Simulation summary

Q: What does GFN1-xTB (tight binding) give for trigonal InGa2N3 [P3m1] (+1.2% uniaxial strain along [1-100])?
A: The cell volume per atom is 14.3 A^3/atom.

Q: What does r2SCAN give for hexagonal Gd2O3 [P-3m1]?
A: The cell volume per atom is 14.2 A^3/atom.
Experiment gives Gd2O3 (Ia-3) a volume of 15.70 Å³/atom (diffraction).

Task: estimate the PBE result for matlockite-type BaFCl [P4/nmm] (+0.8% biaxial strain in the (001) plane).
Answer: static dielectric constant 10.4

Q: What does HSEsol give for rhombohedral AgCrS2 [R3m] (+2% biaxial strain in the (0001) plane)?
A: The calculated VBM–CBM gap is 1.82 eV.